Computed values

Calculations on NiMg$_{2}$H$_{6}$ [Fm-3m] with r²SCAN yield a volume of 7.1 Å³ per atom. Calculations on TiMnO$_{4}$ [Pmmm] with r2SCAN+U yield a volume of 9.9 Å³ per atom. Calculations on Cr$_{2}$CuTe$_{4}$ [Fd-3m] with GGA-PBE yield a volume of 25.1 Å³ per atom. Calculations on MnHgF$_{6}$ [R-3] with GGA-PBE yield a volume of 14.7 Å³ per atom. Experiment gives EuSi2 (P6/mmm) a volume of 21.24 Å³/atom (diffraction). With r²SCAN, we obtain for EuSi$_{2}$ [P-3m1] a volume of 21.0 Å³ per atom. Calculations on Eu3Be2Si4 [P-62m] with r²SCAN yield a volume of 20.0 Å³ per atom. With GGA-PBE, we obtain for Fe$_{13}$La$_{2}$Si$_{4}$ [C2/m] a volume of 13.8 Å³ per atom. In the lab, FeCl3 (R-3) shows a volume of 23.04 Å³/atom (diffraction). With r2SCAN+U+rVV10, we obtain for FeCl$_{3}$ [C2/c] a volume of 24.2 Å³ per atom. Calculations on CsCl$_{2}$ [R-3m] with GGA-PBE yield a volume of 50.5 Å³ per atom. Calculations on FeOF [Pmn2$_{1}$] with GGA-PBEsol yield a volume of 10.6 Å³ per atom. Calculations on Hg5Al2I2Br6 [P-1] with r2SCAN+D4 yield a volume of 33.6 Å³ per atom. With r²SCAN, we obtain for Pd$_{9}$Fe$_{3}$Li$_{8}$ [Pmmm] a volume of 13.4 Å³ per atom. With HSEsol, we obtain for CdCsAs [P-6m2] a volume of 33.8 Å³ per atom. Calculations on Ga$_{6}$Mn$_{6}$Tm [Amm2] with r²SCAN yield a volume of 15.7 Å³ per atom. Calculations on ZrTa2ReOs2 [P-3m1] with r²SCAN yield a volume of 16.5 Å³ per atom. With r²SCAN, we obtain for Eu2CoRhN2 [Pmmm] a volume of 16.5 Å³ per atom. In the lab, LaFeO3 (Pnma) shows a volume of 12.10 Å³/atom (50 K, diffraction). With r2SCAN+rVV10, we obtain for rhombohedral LaFeO3 [R-3c] a volume of 12.0 Å³ per atom. Calculations on Rh$_{2}$Fe$_{6}$N [P4mm] with r²SCAN yield a volume of 12.1 Å³ per atom. Calculations on inverse spinel NiFe2O4 [Imma] with HSE yield a volume of 10.3 Å³ per atom. Calculations on Be$_{2}$Os [P6$_{3}$/mmc] with GGA-PBE yield a volume of 9.7 Å³ per atom. With r²SCAN, we obtain for Cu$_{2}$BiNaO$_{4}$ [Fmm2] a volume of 12.8 Å³ per atom. With r²SCAN, we obtain for Mo$_{2}$FeCs$_{6}$O$_{10}$ [P1] a volume of 26.4 Å³ per atom. With DFT-LDA, we obtain for MoTi$_{2}$SbTe$_{6}$ [P-3m1] a volume of 24.8 Å³ per atom. With GGA-PBE, we obtain for antiperovskite SnSc$_{3}$C a volume of 18.6 Å³ per atom. In experiments on Fe3O4 (Fd-3m), the volume is 10.57 Å³/atom (diffraction). Calculations on Fe$_{3}$O$_{4}$ [C2/c] with r2SCAN+U yield a volume of 10.7 Å³ per atom. With GGA-PBE, we obtain for Li2Os3B2 [Pbam] a volume of 11.2 Å³ per atom. With r2SCANh, we obtain for MgSnN2 [Pmn21] a volume of 13.9 Å³ per atom. Calculations on CrAl$_{2}$NiO$_{6}$ [P1] with r2SCAN+U yield a volume of 9.0 Å³ per atom. With r²SCAN, we obtain for Ti3Pt3Al2 [R-3m] a volume of 15.6 Å³ per atom. As measured, NiSc (Pm-3m) has a volume of 15.94 Å³/atom (diffraction). Calculations on NiSc [Pm-3m] with r²SCAN yield a volume of 15.6 Å³ per atom. In experiments on Hg (P21/c), the volume is 45.13 Å³/atom (diffraction). With r²SCAN, we obtain for Hg [P63/mmc] (no spin) a volume of 28.1 Å³ per atom. Calculations on NbPS$_{3}$ [R-3] with r2SCAN+rVV10 yield a volume of 19.1 Å³ per atom.